Simulation summary

Crystal	Symmetry	Case	observed	Method	Remark	Result
niobium digermanide	I4/mmm	starting model isostructural with MoSi₂	-	PET-OMAD-S (machine-learned potential)	without LO-TO splitting	maximum zone-center phonon frequency (no LO-TO splitting) 205 cm^-1
MgZnO2	P-4m2	+2.4% biaxial strain in the (100) plane	-	DFT-PBE	-	volume 13 Å3/atom
MnS₂O₆	P2₁/c	-	-	PBE+U	-	maximum site-projected spin moment 4.560 Bohr magnetons
w-BN	P63mc	+1.6% biaxial strain in the (10-10) plane	BN (hexagonal (layered), P63/mmc): smallest direct gap 6.42 eV (film, 300 K, photocurrent excitation spectroscopy)	PBE+D3(BJ)	-	calculated min. direct gap 8.101 eV
barium germanate	P6₃mc	-	-	MACE-MPA-0 (machine-learned potential)	-	volume 15 Å3/atom
Li₄NbCo₃O₈	R3̄m	-	-	DFT-PBEsol	-	volume 9 Å3/atom
aluminum nitride	-	isolated sheet, uniaxially strained by +0.8% along a shortest lattice vector	-	DFT-PBEsol	-	average nearest-neighbour interatomic distance 1.801 Å; thickness between the outermost atoms 0.000 Å; minimum first-shell coordination distance d_min of N 1.801 Å; longest N bond length in the first coordination shell 1.804 Å; in-plane lateral strain -0.383 %
LiInSe2	P-4m2	-	LiInSe2 (Pna21): Debye temperature 265 K (calorimetric, adiabatic microcalorimetry from 2 K)	DFT-PBEsol	-	Debye temperature from elastic constants 195.5 K